{"formula": "trigonal BGaP3Sb", "sg": "P3m1", "case": "in the unit cell of GaAlBP3", "xc": "PBE", "DOS within ~0.2 eV of EF [states/eV per atom]": 0.522}
{"formula": "cubic antiperovskite Ca3NSb", "xc": "vdW-DF-cx", "E_f [eV atom⁻¹]": -1.38}
{"formula": "antifluorite Cl6K2Pt", "sg": "Fm-3m", "xc": "PET-MAD-S 1.6 (machine-learned potential)", "longitudinal wave velocity of the polycrystalline aggregate [km/s]": 2.826, "shear sound speed (polycrystalline) [km/s]": 1.575, "θD^el [K]": 175.9}
{"formula": "loellingite As2Fe", "case": "[100] axis strained uniaxially by -1.5%", "xc": "LDA", "remark": "doubtful: the gap is so narrow that the bands may be inverted", "average electron effective mass [mₑ]": 1.61}
{"formula": "rhombohedral AlLaO3", "case": "under 3 GPa pressure", "xc": "HSE06@PBE", "calculated electronic band gap [eV]": 5.89, "lab value": "AlLaO3 (perovskite, R-3c) at ambient pressure: band gap 5.6 eV"}
{"formula": "hexagonal MoN2Ti", "sg": "P63/mmc", "xc": "PBEsol", "mean atomic volume [Å³/atom]": 9.6}
{"formula": "zinc-blende CdSe", "sg": "F-43m", "case": "under biaxial strain of -1.6% in the (001) plane", "xc": "MACE-MPA-0 (machine-learned potential)", "strain energy [meV/atom]": 1.633, "average in-plane stress (σxx + σyy)/2 (tensile > 0) [GPa]": -0.547}
{"formula": "orthorhombic F3H5Mg4", "sg": "Imm2", "xc": "PBE+D3(BJ)", "E_f [eV atom⁻¹]": -1.57}
{"formula": "Ti2MoCN2", "sg": "P3m1", "xc": "PBEsol", "lowest optical-branch frequency at the BZ center (negative for an imaginary mode) [cm⁻¹]": 142.5}
{"formula": "2H-S2Sn", "sg": "P-3m1", "xc": "GW (G0W0 from PBE)", "calculated minimum direct energy gap [eV]": 2.470, "lab value": "smallest direct gap 2.88 eV (CdI2 type, single crystal, forbidden direct transitions, optical absorption)"}
{"formula": "Nb2ZrTiN4", "sg": "P4mm", "xc": "WC", "DOS within ~0.2 eV of EF [states/eV per atom]": 0.431}
{"formula": "hexagonal AlRh", "sg": "P63/mmc", "xc": "rev-vdW-DF2", "mean atomic volume [Å³/atom]": 14.2}
{"formula": "ZnCdTe2", "sg": "P-4m2", "xc": "PBEsol", "mean atomic volume [Å³/atom]": 31.0}
{"formula": "cubic GePtZr", "sg": "F-43m", "xc": "PBEsol", "static dielectric constant ε0": 20.8}
{"formula": "HgTe", "sg": "F-43m", "xc": "PBE", "mean atomic volume [Å³/atom]": 36.7, "lab value": "volume 33.70 Å³/atom (diffraction)"}
{"formula": "B2 AlCo", "case": "under 10 GPa pressure", "xc": "r2SCAN", "electrical resistivity at 300 K [micro-ohm cm]": 3.0, "lab value": "AlCo (Pm-3m) at ambient pressure: resistivity 14 μΩ cm (295 K)"}
{"formula": "cubic AuMg4Rh3", "sg": "Im-3m", "xc": "LDA", "DOS within ~0.4 eV of EF [states/eV per atom]": 0.428, "Hill-averaged shear modulus GH [GPa]": 60.93, "Hill-averaged Young's modulus [GPa]": 158.4, "ω_max(Γ) of the simulation cell [cm⁻¹]": 335.6, "mixing enthalpy with respect to Pm-3m MgRh and Pm-3m MgAu [meV/atom]": -39.17, "polycrystalline Poisson's ratio ν (Hill average)": 0.300}
{"formula": "GaAl2P2As", "sg": "I-4m2", "xc": "PBEsol", "a-axis length [angstrom]": 3.909, "unit-cell parameter c [angstrom]": 16.57, "mass per unit volume [g/cm^3]": 3.418, "mean distance to the closest neighbouring atom [angstrom]": 2.383}
{"formula": "cubic Laves phase Al2Lu", "xc": "r2SCAN", "polycrystalline Poisson's ratio ν (Hill average)": 0.182, "longitudinal wave velocity of the polycrystalline aggregate [km/s]": 5.332, "shear sound speed (polycrystalline) [km/s]": 3.323, "θD^el [K]": 408.2, "lab value": "Debye temperature 384 K (calorimetric, low-temperature heat capacity)"}
{"formula": "α-Mg", "case": "under 0.5 GPa pressure", "xc": "LDA", "remark": "without LO-TO splitting", "top zone-centre optical mode [cm⁻¹]": 264, "lab value": "Mg (hcp, P63/mmc) at ambient pressure: highest zone-centre phonon 7.23 THz (290 K, Γ3+ mode, from force-constant fit to measured phonon data)"}
{"formula": "trigonal CHf2O", "sg": "P-3m1", "xc": "r2SCAN", "C13 [GPa]": 109.0, "C33 [GPa]": 408.5, "C44 [GPa]": 87.43, "isotropically averaged Drude plasma energy [eV]": 3.025, "Drude ħω_p (ab-plane component) [eV]": 2.717, "ħω_p,c [eV]": 3.562}
{"formula": "chalcopyrite CdSnAs2", "sg": "I-42d", "xc": "PBEsol", "C44 [GPa]": 31.67, "polycrystalline Poisson's ratio ν (Hill average)": 0.310, "longitudinal wave velocity of the polycrystalline aggregate [km/s]": 3.916, "shear sound speed (polycrystalline) [km/s]": 2.057, "θD^el [K]": 225.4, "lab value": "transverse speed of sound 2.06 km/s, Debye temperature 234 K (from lattice thermal conductivity and specific heat near 4 K)"}
{"formula": "Nb2C", "sg": "P-3m1", "xc": "PBEsol", "DOS within ~0.2 eV of EF [states/eV per atom]": 0.482, "average electron speed at the Fermi level [10⁵ m/s]": 3.048, "isotropically averaged Drude plasma energy [eV]": 3.241, "Drude ħω_p (ab-plane component) [eV]": 3.188, "product of resistivity and electron mean free path, averaged over directions [10⁻¹⁶ Ω m²]": 18.74, "in-plane ρλ product [10⁻¹⁶ Ω m²]": 19.02}
{"formula": "tetragonal C4Si3Ti", "sg": "P-4m2", "xc": "PBEsol", "mean atomic volume [Å³/atom]": 11.0}
{"formula": "L12 Ir3Ta", "sg": "Pm-3m", "xc": "optB88-vdW", "calculated electronic band gap [eV]": 0.00}
{"formula": "Ti2AlN", "sg": "P63/mmc", "case": "+1.2% biaxial strain in the (0001) plane", "xc": "r2SCAN", "mean atomic volume [Å³/atom]": 13.3}
{"formula": "orthorhombic AlIn2N4Sc", "sg": "Cmmm", "xc": "PET-OMAD-S (machine-learned potential)", "Hill-averaged shear modulus GH [GPa]": 108.2, "Hill-averaged Young's modulus [GPa]": 274.7, "polycrystalline Poisson's ratio ν (Hill average)": 0.270, "longitudinal wave velocity of the polycrystalline aggregate [km/s]": 7.209, "shear sound speed (polycrystalline) [km/s]": 4.047, "θD^el [K]": 598.5}
{"formula": "wurtzite SZn", "xc": "revPBE+D3(BJ)", "mh* (harmonic average over directions) [mₑ]": 0.438, "lab value": "hole mass 0.49 m_e (in the basal plane, top)"}
{"formula": "delta-H2Ti", "sg": "Fm-3m", "xc": "r2SCAN", "DOS within ~0.2 eV of EF [states/eV per atom]": 0.553, "average electron speed at the Fermi level [10⁵ m/s]": 1.975, "isotropically averaged Drude plasma energy [eV]": 2.959, "product of resistivity and electron mean free path, averaged over directions [10⁻¹⁶ Ω m²]": 10.83}
{"formula": "rorisite (CaClF)", "xc": "GW (G0W0 from PBEsol)", "calculated electronic band gap [eV]": 8.90}
{"formula": "face-centered cubic Pt", "xc": "PBE", "DOS within ~0.2 eV of EF [states/eV per atom]": 1.902, "average electron speed at the Fermi level [10⁵ m/s]": 4.104, "isotropically averaged Drude plasma energy [eV]": 8.405, "product of resistivity and electron mean free path, averaged over directions [10⁻¹⁶ Ω m²]": 3.643, "lab value": "plasma energy 5.15 eV (Drude fit by eye to infrared optical constants)"}
{"formula": "half-Heusler NiSbSc", "sg": "F-43m", "case": "[001] axis strained uniaxially by -2.4%", "xc": "WC", "strain energy [meV/atom]": 6.908, "uniaxial stress σ (positive in tension) [GPa]": -4.843}